Computed values

orthorhombic strontium dioxide [#63], Y atom occupying a Sr lattice site, 1 in 12 | MACE-MPA-0 (machine-learned potential) (remark: doubtful: it relaxed to a cell whose proportions differ from the given one's by over 8%) | ΔE_sub: -1.4 eV
MgPtCuIn [F-43m], Pd substituting for Cu, 1 in 8 | r2SCAN | electronic DOS in a window of about ±0.4 eV centered on the Fermi energy: 0.299 states/eV per atom
rhombohedral ZrHf3Sc4N8 [#166], P atom occupying a N lattice site (next to 2 Hf, 3 Sc and 1 Zr), 1 in 16 | optB86b-vdW (remark: doubtful: it includes the strain energy of another functional's geometry) | ΔE_sub: 3.7 eV
orthorhombic Cs4H3Br [#47] | r2SCAN (remark: doubtful) | directional harmonic mean hole mass ⟨1/m_h*⟩⁻¹: 0.987 m_0
rhombohedral Ru3Mn3V2 [#160], Co atom occupying a Ru lattice site (site 2 of 3), 1 in 12 | r2SCAN (remark: doubtful) | unit-cell parameter a: 4.229 Å | cell length c: 20.74 Å | mean dopant-site bond length (CN = 14): 2.750 Å | relative change in volume per atom: -0.710 %
hexagonal Sn3CuAu4 [#187], neutral Cu antisite on the Sn site (site 2 of 2), 32-atom cell, from the pure elements | PET-OMat-S (machine-learned potential) | E_f: 0.8 eV
rhombohedral ordered Hf0.5Ti0.5Ni [#166], (11-20) surface, 6.2 Å film | HSEsol | electronic DOS in a window of about ±0.2 eV centered on the Fermi energy: 0.628 states/eV per atom
LiGdO2 [Pnma], (100) surface, 11.3 Å film | r2SCAN | IP: 5.8 eV
tetragonal Fe4LuGe2 [#136] | HSE06 | electronic DOS in a window of about ±0.4 eV centered on the Fermi energy: 0.415 states/eV per atom | spin polarization near the Fermi level: -27.54 % | largest single-site spin moment (m_max): 2.840 Bohr magnetons; vs experimental value: ordered moment 0.44 μB (for Fe, in the low-temperature orthorhombic phase, by neutron diffraction)
orthorhombic Co2Cu4Ba4O4Se3S [#38] | HSE06 (remark: doubtful: the cells may be in different spin or electronic states, so their differences needn't come from the stated change) | computed band gap: 1.2 eV
trigonal FeBaO6I [#149] | r2SCAN (remark: not the ground state) | largest single-site spin moment (m_max): 4.054 Bohr magnetons
MgAl2O4 spinel [Fd-3m], Co substituting for Mg, 1 in 8 | r2SCAN | total spin magnetic moment of the cell: 3 Bohr magnetons | largest single-site spin moment (m_max): 2.519 Bohr magnetons